LDA run on monoclinic TaSnSe4 [P2/m], 2D sheet, layer number N = 1 finished: work function = 5.63 eV
vdW-DF-C09 run on tetragonal LaFeSi [P4/nmm], (100) face, 10.1-Å-thick slab finished: work function = 2.92 eV; vs experimental value: LaFeSi (P4/nmm): work function = 3.2 eV (powder)